Calculated properties

According to DFT (r2SCAN), LiVO8I2 (space group P21/c, monoclinic) has an atomic volume of 13 A^3/atom. Experiment gives it a volume of 13.16 Å³/atom (290 K, diffraction).
At the DFT (r2SCAN) level, Ga3Ti5 (space group P63/mcm, hexagonal) shows a mean Bader atomic volume of titanium of 12.7 Å^3 and a mean Bader atomic volume of gallium of 22.8 Å^3.
At the DFT (r2SCAN) level, MgCa2 (space group Cmcm, orthorhombic) shows a mean Bader atomic volume of calcium of 22.9 Å^3 and a mean Bader atomic volume of magnesium of 53.1 Å^3.
At the DFT (r2SCAN) level, Ra4LiSb3O12 (space group Im-3m, cubic) shows a highest Sb NQR frequency of 122 MHz.
According to DFT (r2SCAN), Na3Li3In2F12 (space group Ia-3d) has a zz component of the Na electric-field-gradient tensor in its principal axis system of -0.37 ×10²¹ V/m², a η of the EFG at Na of 0.65, an absolute value of the nuclear quadrupole coupling constant of sodium of 0.920 MHz, a highest Na NQR frequency of 0.491 MHz, a zz component of the Li electric-field-gradient tensor in its principal axis system of -0.06 ×10²¹ V/m² and a η of the EFG at Li of 0.00.
According to DFT (r2SCAN), Sc5MgIn4 (space group Pmmm) has a modulus of rigidity of 39.6 GPa, an E-modulus of 99.4 GPa, a Poisson's ratio of 0.25, a ρ of 5.24 g/cm^3, a bulk modulus of 67.5 GPa and a universal elastic anisotropy index of 0.96.
According to r²SCAN shifted to the HSE06 gap, Dion–Jacobson Nb3Ba2CsO10 has a refractive index extrapolated to infinite wavelength of 2.08, an ε∞ of 4.31, a n(589 nm) of 2.14, a static electronic birefringence of 0.025, a 589 nm birefringence of 0.014 and a Vd of 24.
At the DFT (r2SCAN) level, AlZr2Si (space group Pmmn, orthorhombic) shows a reflectance (λ = 450 nm) of 46 %, a reflectance (λ = 550 nm) of 49 %, a reflectance (λ = 633 nm) of 48 % and a reflectance (λ = 650 nm) of 48 %.